With r²SCAN, we obtain for NaGaSnO4 (Pnma) a bulk modulus B of 138 GPa.
Calculations on LiMg2AlS4 (I-42m) with r²SCAN yield a bulk modulus B of 54 GPa.
With r2SCAN+U, we obtain for ZnFeO2 (Fdd2) a bulk modulus B of 133 GPa.
Calculations on Ni3GaB (Pm-3m) with r²SCAN yield a bulk modulus B of 191 GPa.
With r²SCAN, we obtain for NaTaO3 (R3c) a bulk modulus B of 141 GPa.
With r²SCAN, we obtain for LiMnScTi3O8 (R3m) a bulk modulus B of 147 GPa.
Calculations on Ti3AlN (Pm-3m) with r²SCAN yield a bulk modulus B of 174 GPa.
Calculations on Ga4OSe5 (P1) with r²SCAN yield a bulk modulus B of 33 GPa.
With GGA-PBEsol, we obtain for PaGe (Fm-3m) a bulk modulus B of 116 GPa.
Calculations on Fe2CoRu (Fm-3m) with r²SCAN yield a bulk modulus B of 219 GPa.
Calculations on CdBi6 (R-3) with r2SCAN+rVV10 yield a bulk modulus B of 44 GPa.
With r2SCAN+U, we obtain for alpha-Cr2O3 a bulk modulus B of 233 GPa. Experiment gives Cr2O3 (R-3c) a bulk modulus of 234 GPa.
Calculations on Mg3Zr12N16 (R-3m) with r²SCAN yield a bulk modulus B of 190 GPa.
With r2SCAN+D4, we obtain for rhombohedral As2Te3 a bulk modulus B of 31 GPa. Experimentally, it has a bulk modulus of 37 GPa (295 K, synchrotron powder XRD in a diamond anvil cell).
With r²SCAN, we obtain for Ta11CoSi4 (P-1) a bulk modulus B of 209 GPa.
With r²SCAN, we obtain for V3CrCoB4 (Cm) a bulk modulus B of 296 GPa.
With r²SCAN, we obtain for ZnIn2Ga2O7 (P63mc) a bulk modulus B of 187 GPa.
Calculations on ScPtCd (Cmcm) with r²SCAN yield a bulk modulus B of 115 GPa.
With r²SCAN, we obtain for Y17Bi3HF59 (Pm) a bulk modulus B of 106 GPa.
Calculations on Gd2MnIrB4 (P21/m) with r2SCAN+rVV10 yield a bulk modulus B of 162 GPa.
With r²SCAN, we obtain for Y2SnS4 (R-3m) a bulk modulus B of 25 GPa.
With DFT-LDA, we obtain for Mo4C3 (C2/m) a bulk modulus B of 350 GPa.
Calculations on BaSrAg2O4 (P4/mmm) with r²SCAN yield a bulk modulus B of 101 GPa.
Calculations on TiNi8Ga3 (Pm) with r²SCAN yield a bulk modulus B of 194 GPa.
Calculations on Li13Cr3Mn2Si10HF10 (P4mm) with r²SCAN yield a bulk modulus B of 99 GPa.
Calculations on CaLuHf2N4 (R-3m) with r²SCAN yield a bulk modulus B of 205 GPa.
With r²SCAN, we obtain for LaBO3 (Cmcm) a bulk modulus B of 115 GPa.
With r2SCAN+rVV10, we obtain for SrTe3O8 (P42/m) a bulk modulus B of 103 GPa.
With r²SCAN, we obtain for spinel CuCr2Te4 a bulk modulus B of 61 GPa.
Calculations on W6O15N (Pm) with GGA-PBEsol yield a bulk modulus B of 237 GPa.
Calculations on D03 Ta3W with r²SCAN yield a bulk modulus B of 229 GPa.
Calculations on Cr4C3N (Pmm2) with r²SCAN yield a bulk modulus B of 370 GPa.